Compound	Space group	System	Theory	Cell volume per atom [Å³/atom]	observed
CdPa2O6	P-31m	no spin	r2SCAN	15.2	-
Ni4 O3	Pm-3m	-	r2SCAN	9.7	-
Na3 O1 Sb1	Cmc2_1	-	r2SCAN+rVV10	21.1	-
Eu1 O16 W1 Zr6	P1	-	PBE0	12.0	-
Na1 Pd3	P6_3/mmc	-	r2SCAN	15.7	-
NaSr4SnSe3S	Pmmn	-	r2SCAN	30.3	-
Al5 Cd6 Cu6 Ge1 S18	Pm	-	r2SCANh	20.7	-
Al1 B4 Ta1	P6/mmm	-	r2SCAN	8.8	-
MgNiIr5CdB2	Cmmm	-	r2SCAN+U	13.0	-
Ag2 O48 Sr16 Ti11 Zr3	P1	-	r2SCANh	12.4	-
Ca(OH)2	P-3m1	-	r2SCAN+rVV10	10.5	volume 10.84 Å³/atom (83 K, diffraction)
Cs2 F3 O3 Tc1	P6_3mc	-	r2SCAN	19.8	-
Cu2 Mo1 O4	Pn-3m	-	HSE06	39.4	-
Al3 Be12 Mg12 P47 Si22	P1	no spin	LAK	19.1	-
OsPt3Sb3As3Te2	P21	-	r2SCAN+rVV10	20.8	-
Hf3 Os2 Sb2	I4/mmm	-	r2SCAN	21.6	-
Ca2 Cl2 F4 N6 Th5	R-3m	-	r2SCAN+rVV10	17.5	-
Ge2NbN2	P63/mmc	-	r2SCAN	13.2	-
Y2Ru2Sn	Immm	-	r2SCAN	21.5	-
Ba6 Cs1 Hf1 O18 Ru4	R3m	-	r2SCAN+rVV10	15.9	-
BaZr4Tc3Sb	Cmmm	-	r2SCAN	24.4	-
Co15 Si8 Ti8	F-43m	-	r2SCAN	11.9	-
tetragonal YC2	I4/mmm	-	r2SCAN+rVV10	13.8	volume 13.95 Å³/atom (diffraction)
Al2 Ba1 Mg2 N4	P4/m	-	r2SCAN	12.8	-
I1 N1 Sc2	P6_3/mmc	-	r2SCAN	17.8	-
Na2 O5 Ti2	C2/m	-	HSE06	15.0	-
ZrSb3	P21/m	-	r2SCAN+D4	25.8	-
As3 B1 Ga2	Cc	-	r2SCAN	19.3	-
Ca6 Li12 Pb1 S24 Si5	P222	-	r2SCAN+rVV10	19.5	-
Bi1 Li1 Sr4 Te3	P6_3/mmc	-	r2SCAN+rVV10	34.6	-
Bi1 K1 Mg1	P4/nmm	-	r2SCAN	33.6	-
N1 Na1 S1 Si1	Pca2_1	-	r2SCAN	15.4	-